Formula & Symmetry & Case & Functional & Remark & Result & experiment \\
\hline
Ta₂Si₄C₅ & R3̄m, No. 166 & - & DFT-LDA & doubtful: it includes the strain energy of another functional's geometry & enthalpy of formation 0.0 eV per atom & - \\
CrTaN₂ & P6̄, No. 174 & - & AM05 & - & total magnetic moment per atom 0.3 μ_B/atom & - \\
SnCu₃Ni₃Li & Amm2, No. 38 & ε_biax = -1.6% in the (100) plane & DFT-LDA & - & atomic volume 12 Å³/atom & - \\
sodium nitrite & Imm2, No. 44 & under uniaxial strain of +1.6% in the [001] direction & MACE-MPA-0+D3(BJ) (machine-learned potential) & - & E(ε) − E(0) 0.685 meV/atom; applied uniaxial stress (σ > 0 for tension) 0.990 GPa & - \\
layered hexagonal AlN & P63/mmc & - & GGA-PBE & without LO-TO splitting & highest Γ-point phonon frequency 675 1/cm & AlN (F-43m): highest zone-centre phonon 646 cm⁻¹ (film, infrared spectroscopic ellipsometry) \\
GaB₂N₂P & Imm2, No. 44 & - & r²SCAN & - & D(E) averaged from about 0.2 eV below to about 0.2 eV above EF 0.109 states/eV per atom & - \\
ordered Ga₀.₅Al₀.₅N & P3m1, No. 156 & P3m1 ordering, 33% unlike pairs & DFT-LDA & - & enthalpy of formation -1.2 eV per atom & - \\
Na₃Cl₂I & P6̄m2, No. 187 & - & GW (G0W0@PBE) & - & calculated band gap Eg 4.6 eV & - \\
CoFe₂Mn & P2/m, No. 10 & ε_biax = -1% in the (001) plane & PET-OMat-S (machine-learned potential) & - & atomic volume 11 Å³/atom & - \\
BiAs₃Se₂Te₄ & Imm2, No. 44 & in the BiP₃Se₂Te₄ lattice & PW91 & - & D(E) averaged from about 0.2 eV below to about 0.2 eV above EF 0.521 states/eV per atom & - \\
platinous sulfide & - & two-dimensional structure & SevenNet-0 (machine-learned potential) & without LO-TO splitting & highest Γ-point phonon frequency 300 1/cm & - \\
Hf₂WSiO₈ & Pm, No. 6 & - & vdW-DF-C09 & - & D(E) averaged from about 0.4 eV below to about 0.4 eV above EF 0.239 states/eV per atom & - \\
TaVC₂ & R3̄m, No. 166 & - & r²SCAN & - & mass density 10.51 g/cm3; mean nearest-neighbour distance 2.147 angstrom; a 3.071 angstrom; c 14.86 angstrom; average nearest-neighbor distance at the 6-coordinate V site 2.130 angstrom & - \\
spinel FeCr2S4 & Fd-3m & at 8 GPa & r²SCAN & - & D(E) averaged from about 0.4 eV below to about 0.4 eV above EF 0.360 states/eV per atom; spin polarization near EF 94.06 %; maximum spin magnetic moment on a single atom 3.134 μB & FeCr2S4 (Fd-3m) at ambient pressure: ordered moment 4.2 μB (powder, for Fe, neutron diffraction) \\
AlCu₂Ni & P2/m, No. 10 & ε_biax = -0.5% in the (001) plane & GGA-PBE & doubtful & avg. in-plane stress (+ = tension) -1.597 GPa & - \\
rutile germanium(IV) oxide & P4₂/mnm, No. 136 & external pressure of 7.5 GPa & rigid-ion Morse (force field) & - & atomic volume 9 Å³/atom & GeO2 (P42/mnm) at ambient pressure: volume 9.22 Å³/atom (diffraction) \\
Sn₃PO₄F₃ & R3, No. 146 & ε_biax = +1% in the (0001) plane & GGA-PBEsol & doubtful & direction-averaged hole mass mh (harmonic mean) 4.830 m_e & - \\
ordered CdTe₀.₇₅Se₀.₂₅ & P4̄3m, No. 215 & ε_biax = +1.5% in the (111) plane & DFT-LDA & - & lowest zone-center optical phonon frequency (negative if imaginary) 37.12 1/cm & - \\
MnGeSb₂TeSe₄ & Cm, No. 8 & - & r²SCAN & - & enthalpy of formation -0.3 eV per atom & - \\
ordered GeS₀.₄Se₀.₆ & C2/m, No. 12 & external pressure of 1 GPa & r²SCAN & - & atomic volume 21 Å³/atom & - \\
GeSc₂TiO₆ & R3, No. 146 & - & DFT-LDA & - & enthalpy of formation -3.2 eV per atom & - \\
VTiMn₄O₈ & P1, No. 1 & - & PBE+U & - & total magnetic moment per atom 0.1 μ_B/atom & - \\
NiCoSi₄ & P4/mmm, No. 123 & - & GFN1-xTB (tight binding) & - & atomic volume 14 Å³/atom & - \\
beta-tetrabromogermane & - & - & CHGNet 0.3.0+D3(BJ) (machine-learned potential) & - & atomic volume 33 Å³/atom & volume 34.68 Å³/atom (93 K, diffraction) \\